When CN3NbTi3 (P4/mmm, no. 123) is calculated with SevenNet-l3i5 (machine-learned potential), the bulk modulus is 279 GPa.
Experimentally, Zr (hcp (alpha), P63/mmc) has a bulk modulus of 92 GPa (300 K, XRD P-V-T data). We ran PBEsol on Zr (Fm-3m) and found that its bulk modulus is 97 GPa.
When CdMgSe3Zn (P1, no. 1) is calculated with r2SCAN, the bulk modulus is 55 GPa.
We ran PBEsol on C2Ge2La2PbSiW4 (I4mm, no. 107) and found that its bulk modulus is 167 GPa.
When MgSSe2Zn2 (Cmc2_1, no. 36) is calculated with PET-MAD-S 1.6 (machine-learned potential), the bulk modulus is 60 GPa.
When RaPdF6 (R-3m) is calculated with PBEsol, the bulk modulus is 50 GPa.
We ran PBEsol on TaRuP (F-43m) and found that its bulk modulus is 225 GPa.
When HfIrSn (F-43m, no. 216) is calculated with PET-OMat-S (machine-learned potential), the bulk modulus is 137 GPa.
When InAl2As2Sb (Cm) is calculated with MACE-MPA-0 (machine-learned potential), the bulk modulus is 56 GPa.
When Ag5La (F-43m, no. 216) is calculated with PBEsol, the bulk modulus is 96 GPa.
We ran PBEsol on GaHfNiPt (P-6m2, no. 187) and found that its bulk modulus is 187 GPa.
We ran MACE-MPA-0 (machine-learned potential) on NaScCu2Cl6 (R-3) and found that its bulk modulus is 22 GPa.